Calculated properties

According to PET-OMat-S (machine-learned potential), ordered ZnTe₀.₅S₀.₂₅Se₀.₂₅ in P1 has an E_form of -0.58 eV per atom.

As measured, CuAlSe2 (I-42d) has a volume of 21.54 Å³/atom (diffraction). According to rev-vdW-DF2, CuAlSe2 in Amm2 has a mean atomic volume of 20.4 Å³/atom.

According to PBEsol+D3(BJ), ε-InSe in P-6m2 has an isotropic shear modulus μ (Hill approximation) of 18.26 GPa, an E_VRH of 46.81 GPa, a relative energy E_rel (reference: R3m structure) of 0.37 meV atom⁻¹ and a Hill-averaged Poisson ratio of 0.282.

At the DFT (PBEsol) level, Ca3ZnF8 in Cmmm shows a computed band gap Eg of 5.49 eV.

According to GFN1-xTB (tight binding), GeSi₂ in Imm2 ((001) in-plane biaxial strain of +1.6%, no out-of-plane cell relaxation) has a lowest optical phonon frequency at Γ (imaginary shown as negative) of 89.94 cm-1.

According to rVV10, B₂NP in P-6m2 has a lowest optical phonon frequency at Γ (imaginary shown as negative) of -176.5 cm-1.

According to PET-OMat-S (machine-learned potential), a nanosheet of HfVSe₄ (uniaxial ε = +0.5% along the shortest lattice translation) has an E(ε) − E(0) of 0.173 meV atom⁻¹ and a σ2D (uniaxial, tensile positive) of 0.299 N/m.

At the MACE-MPA-0 (machine-learned potential) level, IrCo₂Ni in P3m1 shows an E_form of 0.06 eV per atom.

At the MACE-MPA-0 (machine-learned potential) level, Li₂NbSe₂ in P-4m2 (under biaxial strain of +0.8% in the (001) plane) (remark: doubtful: it relaxed to a cell whose proportions differ from the given one's by over 8%) shows a mean atomic volume of 20.8 Å³/atom.

At the DFT (PBEsol) level, SnPd3 in Pm-3m (on the lattice of CoPd3) shows a mean Fermi velocity ⟨vF⟩ of 2.854 10⁵ m/s, an isotropic shear modulus μ (Hill approximation) of 115.8 GPa, an E_VRH of 313.1 GPa, a C11 of 453.1 GPa, a C12 of 299.6 GPa and a C44 of 152.7 GPa.

According to DFT (PBE), Fe2Co4InSi in R-3m (+3% biaxial strain in the (0001) plane) has a largest on-site spin moment of 2.896 Bohr magnetons, an E(ε) − E(0) of 19.85 meV atom⁻¹ and an average of the two in-plane principal stresses (tension taken as positive) of 9.083 GPa.

According to DFT (PBE), Ta₅Al₂C₃ in R-3m (under biaxial strain of -2% in the (0001) plane) has a mean atomic volume of 13.5 Å³/atom.

At the DFT (PBEsol) level, SrLaGaO₄ in I4mm (uniaxial strain ∥ [110]: +2%) (remark: doubtful) shows a direction-averaged hole mass mh (harmonic mean) of 2.303 m₀.

According to mBJ, KNaMgF4 in I4mm has a computed band gap Eg of 10.72 eV.

According to DFT (r2SCAN), Li5F3Cl2 in R-3m (at 3 GPa) has a cell length a of 3.146 Å, a unit cell dimension c of 37.47 Å, a density of 2.522 g/cm3, a mean nearest-neighbour distance of 2.158 Å, a smallest first-neighbour distance of chlorine of 2.372 Å and a longest Cl–X distance (X = first-shell neighbor) of 2.372 Å.

According to DFT (r2SCAN), Mo₃Ag in P2/m (uniaxial strain ∥ [100]: +3%) has a DOS near EF (about ±0.2 eV) of 0.683 states/eV per atom.

At the DFT (PBEsol) level, Ti₂TaVS₈ in Cmm2 (under biaxial strain of +1.5% in the (100) plane) shows a DOS near EF (about ±0.4 eV) of 0.472 states/eV per atom, a spin polarization near the Fermi level of 35.56 %, a largest on-site spin moment of 1.027 Bohr magnetons, an E(ε) − E(0) of 5.319 meV atom⁻¹ and an average of the two in-plane principal stresses (tension taken as positive) of 3.077 GPa.

At the WC level, GdRh₅ in P6/mmm (cell parameters taken from GdCo₅) shows a computed band gap Eg of 0.00 eV.

At the SevenNet-l3i5 (machine-learned potential) level, NbW₃ in Cmmm shows an E_form of -0.05 eV per atom.

According to MACE-MPA-0 (machine-learned potential), SrCaRu2O6 in I-42m (-1.2% biaxial strain in the (001) plane) has an E(ε) − E(0) of 1.845 meV atom⁻¹ and an average of the two in-plane principal stresses (tension taken as positive) of -2.067 GPa.

According to DFT (PBEsol), rock-salt SnP in Fm-3m (+3% uniaxial strain along [001]) has a lowest optical phonon frequency at Γ (imaginary shown as negative) of -55.90 cm-1.

In experiments on CaMnO3 (Pnma), the formation enthalpy is -1238 kJ/mol (powder). According to DFT (PBEsol), CaMnO3 in R-3 has an E_form of -2.36 eV per atom.

At the MACE-MPA-0 (machine-learned potential) level, Ni₂AgCuPd₂ in Amm2 shows an E_form of 0.30 eV per atom.

According to DFT (r2SCAN), HfZr in P-6m2 (-1.5% biaxial strain in the (0001) plane) has a lattice strain Δd/d0 of the (0001) planes of 1.004 %.

At the PBE+D3(BJ) level, Sb2SSeI2 in P21/m (-2.4% uniaxial strain along [001]) shows an E(ε) − E(0) of 1.452 meV atom⁻¹ and a uniaxial stress (+ tensile, − compressive) of -0.653 GPa.

At the DFT (PBEsol) level, Sb₂WO₆ in Aea2 (under biaxial strain of -1% in the (010) plane) shows an E(ε) − E(0) of 1.109 meV atom⁻¹ and an average of the two in-plane principal stresses (tension taken as positive) of -1.254 GPa.

At the PBE+D2 level, KSr₂AsI₂ in P-6m2 shows a computed band gap Eg of 0.99 eV.

At the DFT (PBEsol) level, ZnTlGaO₄ in R3m (under biaxial strain of +0.75% in the (10-10) plane) shows an E(ε) − E(0) of 0.757 meV atom⁻¹ and an average of the two in-plane principal stresses (tension taken as positive) of 1.485 GPa.

According to DFT (PBEsol), SnCdS2 in P4/mmm (on the lattice of SnGeS2) has a mean nearest-neighbour distance of 2.778 Å and a mean bond length between the Cd site and its 6 nearest neighbours of 2.780 Å.

According to PET-OMAD-S (machine-learned potential), MoAg in Pmma (remark: without LO-TO splitting) has a highest phonon wavenumber at q = 0 (without LO–TO splitting) of 221 cm-1.

At the PET-OMAD-S+D3(BJ) (machine-learned potential) level, In₅BP₂As₄ in P1 shows a mean atomic volume of 24.4 Å³/atom.

According to PBEsol+D3(BJ), CdHg3SeTe3 in P4/mmm has a DOS near EF (about ±0.2 eV) of 0.505 states/eV per atom.